CoPt2Cu2 (R3m) was studied in GGA-PBEsol, where its volume per atom equals 13 A^3/atom.

Within GGA-PBEsol, K2SbNbO6 (P4/mmm) (under 5 GPa) is found to have a volume per atom of 12 A^3/atom.

HfTaN2 (P-6m2) was studied in GGA-PBEsol, where its volume per atom equals 11 A^3/atom.

rock-salt HfN was studied in r²SCAN, where its volume per atom equals 11 A^3/atom. In experiments on it, the volume is 11.53 Å³/atom (diffraction).

Li2GeS3 (Cc) was studied in PET-OMAD-S+D3(BJ) (machine-learned potential), where its volume per atom equals 19 A^3/atom.

SnSi9 (R3m) was studied in PET-OMat-S (machine-learned potential), where its volume per atom equals 22 A^3/atom.

Cd3SeTe2 (P6_3mc) was studied in PET-OMAD-S+D3(BJ) (machine-learned potential), where its volume per atom equals 31 A^3/atom.

Within GGA-PBE, B3 AlSb is found to have a volume per atom of 30 A^3/atom. When AlSb (F-43m) is measured, the volume is 28.86 Å³/atom (diffraction).

SmLaSb2Te2 (P4mm) (biaxially strained by -1.5% in the (100) plane) was studied in PET-OMat-S (machine-learned potential), where its volume per atom equals 30 A^3/atom.

rutile FeF2 (P42/mnm) (+2% biaxial strain in the (001) plane) was studied in r²SCAN, where its volume per atom equals 12 A^3/atom. Experiment gives unstrained FeF2 (P42/mnm) a volume of 12.16 Å³/atom (diffraction).

Within PET-OMat-S (machine-learned potential), Li3Fe3NbO8 (R-3m) (uniaxial strain ∥ [0001]: -1.5%) is found to have a volume per atom of 11 A^3/atom.

PtCoOSe (R3m) (uniaxial strain ∥ [1-100]: +2.25%) was studied in GGA-PBE, where its volume per atom equals 14 A^3/atom.

GeSb2Se2Te2 (I-4m2) (under 2 GPa) was studied in MACE-MPA-0 (machine-learned potential), where its volume per atom equals 28 A^3/atom.

CdZnO2 (R3m) (biaxially strained by +2% in the (0001) plane) was studied in GGA-PBE, where its volume per atom equals 15 A^3/atom.

Ge5Sn (I-4m2) was studied in r²SCAN, where its volume per atom equals 25 A^3/atom.

LaScAl2O6 (R32) was studied in PET-OMat-S (machine-learned potential), where its volume per atom equals 11 A^3/atom.

K2PtSeS (Pmmm) (biaxially strained by -1.6% in the (001) plane) was studied in PET-OMat-S (machine-learned potential), where its volume per atom equals 26 A^3/atom.

Within r²SCAN, tetragonal PbTiO3 (P4mm) (+2% biaxial strain in the (001) plane) is found to have a volume per atom of 13 A^3/atom. In the lab, unstrained PbTiO3 (P4mm) shows a volume of 12.66 Å³/atom (90 K, diffraction).

AgCuI2 (P3m1) was studied in GGA-PBEsol, where its volume per atom equals 30 A^3/atom.

Sr2HfPbO6 (Pmm2) was studied in MACE-MPA-0 (machine-learned potential), where its volume per atom equals 15 A^3/atom.

rock-salt MnO was studied in MACE-MPA-0 (machine-learned potential) (remark: not the ground state), where its volume per atom equals 12 A^3/atom. Experimentally, it has a volume of 10.97 Å³/atom (diffraction).

Within PW91, Si2GeSn (Pmm2) (+1% uniaxial strain along [001]) is found to have a volume per atom of 25 A^3/atom.

Within PBE+SOC, zinc-blende GaSb (F-43m) is found to have a volume per atom of 31 A^3/atom.

CaIn (I4/mmm) was studied in LDA, where its volume per atom equals 26 A^3/atom.

Cu2In2S3Se (C2) was studied in PET-OMAD-S+D3(BJ) (machine-learned potential), where its volume per atom equals 21 A^3/atom.

PtNi2 (Immm) was studied in GGA-PBE, where its volume per atom equals 13 A^3/atom.

Ca3AsSb (Pm-3m) (uniaxial strain ∥ [110]: -2.4%) was studied in GGA-PBEsol, where its volume per atom equals 32 A^3/atom.

Within PET-MAD-S 1.6 (machine-learned potential), AgAu4Pd (P-6m2) (under 6 GPa) is found to have a volume per atom of 17 A^3/atom.

Within LDA, CuSn (P6/mmm) (biaxially strained by -1.2% in the (0001) plane) is found to have a volume per atom of 18 A^3/atom. When unstrained CuSn (P63/mmc) is measured, the volume is 19.33 Å³/atom (diffraction).

Within rigid-ion Morse (force field), bazirite (BaZrSi3O9) is found to have a volume per atom of 15 A^3/atom.

TiNiSi4 (Amm2) was studied in r²SCAN, where its volume per atom equals 13 A^3/atom.

Within Stillinger-Weber (force field), Cd4TeSSe2 (P3m1) is found to have a volume per atom of 28 A^3/atom.